Computed values

Compound & Symmetry & Case & Method & Remark & Result & measured \\
\hline
manganese arsenide(100) surface & Pnma & 8.1 Å thick layer & PBEsol & - & density of states within about 0.2 eV of the Fermi energy 0.647 states/eV per atom; DOS spin polarization near E_F -20.05 %; largest local magnetic moment (spin contribution) 3.169 μB & - \\
ordered Sn0.25Ge0.75 & Fmm2 & - & LAK & - & density of states within about 0.4 eV of the Fermi energy 0.039 states/eV per atom & - \\
TiSnSe4 & P-3m1 & Bi(Se) center (next to 3 Sn), 25% Bi-doped & LDA & - & density of states within about 0.4 eV of the Fermi energy 0.463 states/eV per atom & - \\
TaWO4(100) surface & Cmmm & 7.0 Å thick layer & PBEsol & doubtful & density of states within about 0.2 eV of the Fermi energy 0.651 states/eV per atom & - \\
SeS & C2 & - & PBEsol & doubtful & lattice parameter b 4.127 Å; lattice parameter c 7.230 Å & - \\
Mg2Zn2STe3 & Cm & - & PET-OMAD-S (machine-learned potential) & - & enthalpy of formation -0.70 eV per atom & - \\
BaSrLaRuO6 & R3 & - & optB88-vdW & - & calculated bandgap energy 0.26 eV & - \\
sinoite (disilicon dinitride oxide) & - & - & SevenNet-0+D3(BJ) (machine-learned potential) & - & volume 11.9 Å³ per atom & volume 11.82 Å³/atom (diffraction) \\
rocksalt titanium mononitride(001) surface & Fm-3m & 10.6 Å thick layer & rev-vdW-DF2 & - & density of states within about 0.2 eV of the Fermi energy 0.427 states/eV per atom & - \\
NbWMo2Se8 & Pmm2 & neutral Mo vacancy (site 2 of 2), 24-atom cell, from the pure elements & LAK & doubtful: it includes the strain energy of another functional's geometry & formation energy 5.49 eV & - \\
ordered Ga0.4Al0.6As(11-20) surface & Cm & 8.0 Å thick layer & HSE06 & - & E_vac − E_VBM 5.64 eV & - \\
Ru & Fm-3m & neutral N interstitial, 27-atom cell, from the pure elements & PBEsol & - & formation energy 0.22 eV & - \\
CaMg3F8 & Pm-3m & - & vdW-DF-cx & doubtful: the cell and its end members may not have kept one structure & formation energy referenced to the Fm-3m phases of CaF2 and MgF2 30.46 meV atom⁻¹ & - \\
tau-boride Zr2Co21B6 & - & O(i)× center, 29-atom cell, chemical potentials of the pure elements & PBE & doubtful & formation energy 2.27 eV & - \\
cubic boron phosphide & - & Zn incorporated on the B sublattice, 1 in 27 & r2SCAN & doubtful & ΔE_sub 3.10 eV & - \\
ordered Ga0.4Al0.6Sb & Cm & Va(Al)× center (site 1 of 3), 30-atom cell, chemical potentials of the pure elements & LDA & - & formation energy 2.22 eV & - \\
Sn3S4Se2 & C2/m & 2D form, 1 layer thick & PBE & doubtful: it includes the strain energy of another functional's geometry & enthalpy of formation -0.35 eV per atom & - \\
ZrSnGe2O8 & P-1 & - & PBE0 & doubtful: it includes the strain energy of another functional's geometry & formation energy referenced to the P21/c phases of SnGeO4 and ZrGeO4 -4.481 meV atom⁻¹ & - \\
In2SSe2 & - & Pb(In) center (next to 1 S and 3 Se) in a sheet, 25% Pb-doped & PBEsol & - & calculated HOMO-LUMO gap 0.000 eV; calculated widest gap in the density of states around E_F 0.212 eV & - \\
2H-molybdenum ditelluride & - & 2D form, 2-layer slab & LDA & doubtful & hole conductivity effective mass (directional harmonic mean) 7.592 m0 & - \\
HfTaSe4 & P2/m & - & PBE+D3(BJ) & - & volume 22.4 Å³ per atom & - \\
niobium metal(001) surface & Im-3m & 21.5 Å thick layer & revPBE & doubtful: it includes the strain energy of another functional's geometry & surface formation energy 2.19 J m⁻² & Nb (Im-3m): mean surface energy 2.1 J/m² (high temperature, near melting point) \\
Sn2Ge2S5Se3 & Cm & - & PBE+D3 & doubtful & density of states within about 0.4 eV of the Fermi energy 0.122 states/eV per atom & - \\
Hf3Zr2S9Se & Cm & I substituting for S (site 4 of 9), 1 in 18 & rVV10 & - & cell parameter a 32.09 Å; lattice parameter b 3.697 Å; lattice parameter c 6.040 Å; average nearest-neighbor distance at the 3-coordinate dopant site 2.997 Å; lattice volume change on a per-atom basis 2.889 % & - \\